AlB2-type Si2Y, -0.8% axial strain in the [0001] direction by DFT-LDA => atomic volume 18.0 A^3/atom [measured: unstrained Si2Y (P6/mmm): volume 17.53 Å³/atom (diffraction)]
BaNiAs (P-6m2) by PET-OMat-S (machine-learned potential) => atomic volume 24.4 A^3/atom
MgHgSe2 (P-4m2), +1.2% biaxial strain in the (001) plane by DFT (r2SCAN) => atomic volume 28.0 A^3/atom
Ga2NbSb2Zr (P4mm) by DFT (r2SCAN) => atomic volume 20.5 A^3/atom
Ge3Si (P3m1), +2% isotropic strain within the (0001) plane by DFT (r2SCAN) => atomic volume 22.8 A^3/atom
Al2BInN3P (Amm2) by PET-OMat-S (machine-learned potential) => atomic volume 12.5 A^3/atom
Ca2Zn3Al (Cm) by PET-OMAD-S (machine-learned potential) => atomic volume 20.5 A^3/atom
BaCu2Mg (R-3m) by r2SCAN+rVV10+SOC => atomic volume 24.4 A^3/atom
CdPb3S4 (Pm-3m) by DFT (r2SCAN) => atomic volume 25.2 A^3/atom
BaBrSe (Immm), -1.5% axial strain in the [010] direction by DFT (r2SCAN) => atomic volume 36.8 A^3/atom
Ge2N2O (Cmc21) by DFT (r2SCAN) => atomic volume 13.8 A^3/atom [measured: volume 13.68 Å³/atom (diffraction)]
inverse Heusler CoMn2Si by DFT (PBEsol) => atomic volume 10.7 A^3/atom
CuInO6Sn2 (R3) by BEEF-vdW => atomic volume 13.1 A^3/atom
CdCl3FRb2 (Immm) by hybrid DFT (HSE06) => atomic volume 28.2 A^3/atom
CoMn3Ni2 (Pmmm) by DFT (PBEsol) (remark: not the ground state) => atomic volume 10.4 A^3/atom
InSe2Y (R3m) by DFT (PBEsol) => atomic volume 27.3 A^3/atom
BCaNi3 (P4mm) by SevenNet-l3i5 (machine-learned potential) => atomic volume 12.6 A^3/atom
AgPdZn (I4mm) by PET-OMAD-S (machine-learned potential) => atomic volume 14.7 A^3/atom
Ca2CdNi2 (Immm) by PET-OMat-S (machine-learned potential) => atomic volume 20.9 A^3/atom
BiCdSbTe (R3m) by DFT-LDA => atomic volume 37.5 A^3/atom
Si (Pbam) by GFN1-xTB (tight binding) => atomic volume 22.8 A^3/atom [measured: Si (Fd-3m): volume 20.02 Å³/atom (diffraction)]
CuSiV2 (P4/mmm) by revTPSS => atomic volume 12.3 A^3/atom
Al2C2HfTi3 (P3m1) by r2SCAN+D3(BJ)-ATM+SOC => atomic volume 14.4 A^3/atom
NbO4Sc (C2/m), +1.6% isotropic strain within the (001) plane by r2SCAN+D3(BJ)-ATM => atomic volume 13.9 A^3/atom